Q: What does LDA give for GaB3N2As2 (space group P3m1)?
A: The cell volume per atom is 12.2 Å3/atom.

Task: estimate the PBE result for WMoN2 (space group P-6m2) (-1% biaxial strain in the (0001) plane).
Answer: a 2.844 Å, unit-cell parameter c 5.814 Å, calculated density 12.55 g cm⁻³, mean NN distance 2.176 Å, min. W–1NN distance 2.159 Å and d_max from W to its first coordination shell 2.159 Å

Q: What does PBE give for In2Ga3AlP6 (space group Cm)?
A: The theoretical smallest direct gap is 1.028 eV.

Task: estimate the SCAN result for IrCu2 (space group P-3m1) ((0001)-plane biaxial strain: -4.5%, cell clamped out of plane) (remark: doubtful).
Answer: average electron speed at the Fermi level 5.448 10⁵ m/s

Q: What does WC give for Ga3Al4PAs6 (space group Cm) (biaxial ε∥ = -1%, (100) plane)?
A: The theoretical smallest direct gap is 1.162 eV.

Q: What does PBE give for TaAlAs (space group C2)?
A: The cell volume per atom is 16.6 Å3/atom.

Task: estimate the PBE result for hcp elemental tin (space group P6_3/mmc) (3 GPa).
Answer: lowest Γ-point phonon frequency excluding acoustic modes (imaginary reported as negative) 34.04 cm^-1

Task: estimate the r2SCAN result for a two-dimensional crystal of titanium(IV) selenide (TiSe2) (both in-plane lattice constants changed by -3%).
Answer: lowest Γ-point phonon frequency excluding acoustic modes (imaginary reported as negative) 130.4 cm^-1

Task: estimate the PBEsol result for InAlSb2 (space group P-4m2) (at 8 GPa).
Answer: cell volume per atom 28.1 Å3/atom

Q: What does PBE give for Hg6SeS2Te3 (space group P31m)?
A: The ΔEf is -0.12 eV atom⁻¹.

Q: What does rev-vdW-DF2 give for molybdic anhydride (MoO3) (space group Cmcm) (biaxial ε∥ = -2.4%, (010) plane)?
A: The cell volume per atom is 12.6 Å3/atom.
When unstrained MoO3 (Pnma) is measured, the volume is 12.69 Å³/atom (diffraction).

Task: estimate the PBE+D3(BJ) result for BiTaC2 (space group R3m).
Answer: cell volume per atom 18.5 Å3/atom

Q: What does GFN1-xTB (tight binding) give for HfSi7C8 (space group P3m1)?
A: The orientationally averaged effective hole mass (harmonic average) is 1.431 m_0, the single-crystal elastic constant C11 is 355.8 GPa, the single-crystal elastic constant C12 is 112.5 GPa, the single-crystal elastic constant C13 is 81.06 GPa and the single-crystal elastic constant C33 is 380.8 GPa.

Q: What does RPBE give for CrFeHgZn (space group P4mm) (6 GPa) (remark: not the ground state; doubtful: it relaxed to a cell whose proportions differ from the given one's by over 8%)?
A: The magnetic moment is 1.53 Bohr magnetons per atom.

Task: estimate the PET-OMAD-S (machine-learned potential) result for Cd5S2SeTe2 (space group I-4m2).
Answer: compression modulus 49 GPa

Task: estimate the HSEsol result for Ru4GeSi3 (space group R3) (biaxial ε∥ = +4.5%, (11-20) plane) (remark: doubtful: the k-points may have missed a band edge, or a crossing of bands).
Answer: theoretical smallest direct gap 0.338 eV

Task: estimate the PBE+D3(BJ) result for chalcopyrite zinc germanium diarsenide (space group I-42d) (uniaxially strained by +1.5% along [001], zero transverse strain).
Answer: strain energy Es 1.461 meV/atom and axial stress under uniaxial loading (tensile positive) 1.503 GPa

Task: estimate the PBEsol result for CoRh4Al5 (space group P4/m).
Answer: ΔEf -0.99 eV atom⁻¹

Task: estimate the PBEsol result for SbBiN2O (space group Cc) (applied [010]–[001] shear of +1.8%).
Answer: strain energy Es 0.437 meV/atom and tangential stress 0.495 GPa

Task: estimate the PBEsol result for half-Heusler yttrium platinum bismuth ([001] axis strained uniaxially by +1.6%).
Answer: cell volume per atom 24.6 Å3/atom

Task: estimate the PBE result for CoRu (space group R-3m) (same cell size and shape as CoFe).
Answer: N(E) within ~0.2 eV of EF 1.138 states/eV per atom, average electron speed at the Fermi level 4.745 10⁵ m/s and maximum local spin moment 0.008 Bohr magnetons

Task: estimate the LDA result for Cu3O2Se (space group P-6m2).
Answer: theoretical band gap 0.00 eV

Task: estimate the PBE result for MgZn3O4 (space group P3m1) (-2.25% biaxial strain in the (10-10) plane).
Answer: strain component in the direction normal to (10-10) 2.362 %

Task: estimate the PBEsol result for Sr2TiSnO6 (space group I4/m).
Answer: a 5.576 Å, unit-cell parameter c 8.020 Å, calculated density 5.831 g cm⁻³, mean NN distance 2.089 Å, min. Ti–1NN distance 1.952 Å and d_max from Ti to its first coordination shell 1.956 Å